Simulation summary

## La6InGa (#187), 3 GPa
HLE17 results
density of states within about 0.2 eV of the Fermi level: 1.995 states/eV per atom

## Pd5Ag2As (#139), -2.25% (110) biaxial strain
r2SCAN-L results
density of states within about 0.2 eV of the Fermi level: 0.479 states/eV per atom

## Cu2InBi3 (#38)
SOGGA results
density of states within about 0.2 eV of the Fermi level: 0.404 states/eV per atom

## SbTeO (I4/mmm)
r2SCAN meta-GGA results
density of states within about 0.2 eV of the Fermi level: 0.157 states/eV per atom

## VO2 (Fm-3m), on the lattice of WO2
vdW-DF2 results
density of states within about 0.2 eV of the Fermi level: 0.974 states/eV per atom
mean Fermi velocity: 1.057 10⁵ m/s
spin polarisation near the Fermi level: 99.49 %
shear modulus (Hill average): 52.86 GPa
Young's modulus (Hill average): 138.5 GPa
elastic constant C11: 348.5 GPa

## In3AuAl3Ge2 (#189)
r2SCAN meta-GGA results
remark: doubtful
density of states within about 0.2 eV of the Fermi level: 0.327 states/eV per atom

## In2Cu2BiSb (#115), 4 GPa
sX-LDA results
remark: doubtful: the k-mesh, or the interpolation on it, may be too coarse
density of states within about 0.2 eV of the Fermi level: 0.358 states/eV per atom

## Ru5Ir (Amm2), on the lattice of Fe5Ir
DFT (PBEsol) results
remark: doubtful
density of states within about 0.2 eV of the Fermi level: 0.520 states/eV per atom

## Rh3Pt4 (Immm), -2.4% uniaxial strain along [001]
DFT (PBEsol) results
density of states within about 0.2 eV of the Fermi level: 1.721 states/eV per atom
energy relative to the unstrained cell: 9.530 meV/atom
uniaxial stress, positive in tension: -9.368 GPa

## WPt4 (#87), +2.4% (110) biaxial strain
rSCAN results
density of states within about 0.2 eV of the Fermi level: 0.817 states/eV per atom

## perovskite SrFeO3
optPBE-vdW results
density of states within about 0.2 eV of the Fermi level: 0.240 states/eV per atom
spin polarisation near the Fermi level: -31.65 %
largest spin moment on one atom: 2.798 μB
experimental value: ordered moment 2.96 μB (cubic perovskite, single crystal, for Fe, 2 K, single-crystal neutron diffraction)

## Na2CoS2 (#72)
rMS-RPBEl results
density of states within about 0.2 eV of the Fermi level: 0.502 states/eV per atom
spin polarisation near the Fermi level: -99.29 %
largest spin moment on one atom: 2.259 μB

## WVS4 (#8), in the WMoS4 lattice
vdW-DF-cx results
density of states within about 0.2 eV of the Fermi level: 0.518 states/eV per atom

## CoNi2Si4 (#166)
DFT (PBEsol) results
density of states within about 0.2 eV of the Fermi level: 0.389 states/eV per atom
shear modulus (Hill average): 65.45 GPa
Young's modulus (Hill average): 174.9 GPa
elastic constant C11: 243.4 GPa
elastic constant C12: 180.9 GPa
elastic constant C13: 104.0 GPa

## TiNi6Ga (#123)
rVV10 results
density of states within about 0.2 eV of the Fermi level: 0.780 states/eV per atom

## Zr3N (#182)
DFT-LDA results
remark: doubtful: the average over energy may be far from the value at the Fermi level itself, and can even change the other way
density of states within about 0.2 eV of the Fermi level: 0.709 states/eV per atom

## IrSi (Pm-3m), on the lattice of CoSi
HSE06 hybrid DFT results
density of states within about 0.2 eV of the Fermi level: 0.687 states/eV per atom
mean Fermi velocity: 6.308 10⁵ m/s

## A15 Ti3Ir (#223), [001] axis strained uniaxially by +1%
DFT-LDA results
density of states within about 0.2 eV of the Fermi level: 1.350 states/eV per atom
energy relative to the unstrained cell: 0.230 meV/atom
uniaxial stress, positive in tension: 0.647 GPa

## ScNiNS (#123)
r2SCAN meta-GGA results
density of states within about 0.2 eV of the Fermi level: 0.366 states/eV per atom
mean Fermi velocity: 5.826 10⁵ m/s

## PtTa2S2Se4 (#156)
TM results
density of states within about 0.2 eV of the Fermi level: 0.710 states/eV per atom

## NiCu6Zn (#123), +0.75% (001) biaxial strain
r2SCAN meta-GGA results
density of states within about 0.2 eV of the Fermi level: 0.339 states/eV per atom
energy relative to the unstrained cell: 0.206 meV/atom
mean in-plane stress, positive in tension: 0.765 GPa

## Ca5PdAg4 (#123)
HSE06 hybrid DFT results
density of states within about 0.2 eV of the Fermi level: 0.465 states/eV per atom
shear modulus (Hill average): 18.64 GPa
Young's modulus (Hill average): 48.14 GPa
elastic constant C11: 62.48 GPa
elastic constant C12: 26.04 GPa
elastic constant C13: 28.32 GPa

## Ti3NbC2N2 (#160), [11-20] axis strained uniaxially by -1.5%
r2SCAN meta-GGA results
density of states within about 0.2 eV of the Fermi level: 0.358 states/eV per atom
energy relative to the unstrained cell: 3.347 meV/atom
uniaxial stress, positive in tension: -7.162 GPa

## BaCuPb2 (#63)
HSE06 hybrid DFT results
density of states within about 0.2 eV of the Fermi level: 0.373 states/eV per atom

## Pd4AgCuAl2 (#166)
r2SCAN meta-GGA results
density of states within about 0.2 eV of the Fermi level: 0.379 states/eV per atom

## Pd5Cu4 (I4/mmm), -1% biaxial strain in the (100) plane
r2SCAN meta-GGA results
density of states within about 0.2 eV of the Fermi level: 0.691 states/eV per atom
energy relative to the unstrained cell: 2.111 meV/atom
mean in-plane stress, positive in tension: -2.469 GPa

## Ge2Si (I4/mmm), started as I4/mmm
HSE06 hybrid DFT results
density of states within about 0.2 eV of the Fermi level: 0.357 states/eV per atom
mean Fermi velocity: 13.81 10⁵ m/s

## Ca2HfBiO6 (#146)
rMS-RPBEl results
density of states within about 0.2 eV of the Fermi level: 0.367 states/eV per atom

## IrNi5 (C2/m), -0.8% uniaxial strain along [001]
DFT (PBEsol) results
density of states within about 0.2 eV of the Fermi level: 1.758 states/eV per atom
spin polarisation near the Fermi level: -30.53 %
largest spin moment on one atom: 0.551 μB
energy relative to the unstrained cell: 0.717 meV/atom
uniaxial stress, positive in tension: -2.497 GPa

## ScCrW4 (#8), 6 GPa
DFT (PBEsol) results
density of states within about 0.2 eV of the Fermi level: 0.692 states/eV per atom

## InAl3N3As (#8)
AM05 results
density of states within about 0.2 eV of the Fermi level: 0.178 states/eV per atom

## Zr2NbSi2 (#127), [110] axis strained uniaxially by -2.4%
rev-vdW-DF2 results
density of states within about 0.2 eV of the Fermi level: 0.423 states/eV per atom